orthorhombic Pb4S3Te (space group Cmmm) / MACE-MPA-0 (machine-learned potential) / highest zone-centre vibration of the computed cell: 183.4 cm⁻¹
orthorhombic Hg3STe2 (space group Cmc2_1) / GGA-PBEsol / bulk modulus: 47 GPa
orthorhombic Si2GeSn (space group Fmm2), under uniaxial strain of +1.5% in the [001] direction, other dimensions fixed / OFR2 / energy relative to the unstrained cell: 1.384 meV/atom / uniaxial stress, positive in tension: 1.929 GPa
Rb2AuI (space group R-3m) / r²SCAN / calculated band gap: 3.3 eV
Pt2Si (space group Fm-3m) / SCAN+rVV10 / density of states within about 0.2 eV of the Fermi level: 0.517 states/eV per atom / mean Fermi velocity: 5.066 10⁵ m/s
monoclinic Zn4Hg2TeSSe4 (space group C2), shear strain of +1.2% between the [100] and [010] directions / r²SCAN / energy relative to the unstrained cell: 0.351 meV/atom / shear stress: 0.374 GPa
cubic MgO (magnesium oxide) (space group Pm-3n) / G0W0+BSE / binding energy of the lowest direct exciton: 0.803 eV / energy of the lowest bright exciton: 5.117 eV / refractive index at 589 nm with excitons: 1.610 [measured: MgO (Fm-3m): exciton binding = 0.08 eV (by optical reflectance); MgO (fcc, Fm-3m): refractive index = 1.736 (at 589 nm)]
SrAgCuGe2 (space group I-4m2) / PET-OMat-S (machine-learned potential) / volume: 21 Å³/atom
trigonal Zr-Nb-Mo compound ZrNbMo4 (space group P-3m1) / HSE / density of states within about 0.2 eV of the Fermi level: 0.575 states/eV per atom / shear modulus (Hill average): 72.93 GPa / Young's modulus (Hill average): 196.7 GPa / elastic constant C11: 340.2 GPa / elastic constant C12: 158.3 GPa / elastic constant C13: 186.5 GPa
triclinic Hg3Sb2I2 (space group P-1) / HSE06+D3(BJ) / formation energy: -0.2 eV/atom
monoclinic ReMo2SSe5 (space group Cm), -2.4% biaxial strain parallel to (001), zero out-of-plane strain / rVV10 / calculated band gap: 0.0 eV
CaLi (space group Pm-3m) / SevenNet-0 (machine-learned potential) / volume: 31 Å³/atom
HgZn4Se3Te2 (space group R3m) / r²SCAN / volume: 26 Å³/atom
Sr2IrCd (space group Cm), +2.25% biaxial strain in the (001) plane, other dimensions held / HSE / density of states within about 0.2 eV of the Fermi level: 0.629 states/eV per atom / mean Fermi velocity: 4.498 10⁵ m/s / energy relative to the unstrained cell: 12.13 meV/atom / mean in-plane stress, positive in tension: 2.328 GPa
orthorhombic Mg3SSeTe (space group Imm2) / r²SCAN / lowest optical phonon at the zone centre (negative if imaginary): 62.01 cm⁻¹
trigonal MgRaPH (space group P3m1) / r²SCAN / calculated band gap: 2.4 eV
AlB2-type TaB2 (space group P6/mmm) / GGA-PBEsol / lattice constant a: 3.086 Å / lattice constant c: 3.285 Å / density: 12.42 g/cm³ / mean distance to the nearest neighbour: 1.995 Å [measured: a = 3.078, c = 3.265 Å (AlB2 type), density = 12.58 g/cm³]
monoclinic BaSnS2 (barium tin sulfide) (space group P2_1/m) / PET-OMAD-S (machine-learned potential) / bulk modulus: 35 GPa
rock-salt YN (space group Fm-3m), +1.2% shear strain between [001] and [110] / HSE / mean distance to the nearest neighbour: 2.441 Å / shortest distance from N to its first shell of neighbours: 2.441 Å / longest distance from N to its first shell of neighbours: 2.441 Å
SnCd3Te4 (space group I-42m) / GLLB-SC / calculated smallest direct gap: 1.950 eV
Ta4C3Si (space group Pmm2) / TPSS / calculated band gap: 0.0 eV
spinel Ni2GeO4, ε_biax = -1% in the (001) plane / PET-OMat-S (machine-learned potential) (remark: without LO-TO splitting) / highest zone-center phonon: 717 cm-1
Cs4OBrI (space group I4mm) / DFT-LDA / electron effective mass: 0.36 m_e
tetragonal Sr2MnO4 (strontium manganese oxide) (space group I4/mmm), ε_biax = +2.4% in the (100) plane / SevenNet-l3i5 (machine-learned potential) (remark: not the ground state) / lowest optical phonon at the zone centre (negative if imaginary): 103.4 cm⁻¹
monoclinic CuMg3S3Se (space group Cm) / GGA-PBEsol (remark: without LO-TO splitting) / highest zone-center phonon: 362 cm-1
SnHfSi2O7 (space group C2) / HSE / calculated band gap: 4.2 eV
tetragonal HfTiNbN3 (hafnium titanium niobium nitride) (space group I4mm), under 4.5 GPa / SevenNet-0 (machine-learned potential) / volume: 11 Å³/atom
SrIr2As2 (space group I4/mmm) / GGA-PBEsol / bulk modulus: 101 GPa
SnPt3O8 (space group C2/m) / r²SCAN / bulk modulus: 217 GPa
BiCuO2 (space group P63/mmc) / GGA-PBEsol / lowest optical phonon at the zone centre (negative if imaginary): 16.79 cm⁻¹
Ti4PAsBiSb (space group P2/m) / vdW-DF3-opt1 / volume: 19 Å³/atom
tetragonal Mg-Hf-Zr compound Mg2Hf2Zr (space group I4/mmm) / vdW-DF3-opt1 / volume: 22 Å³/atom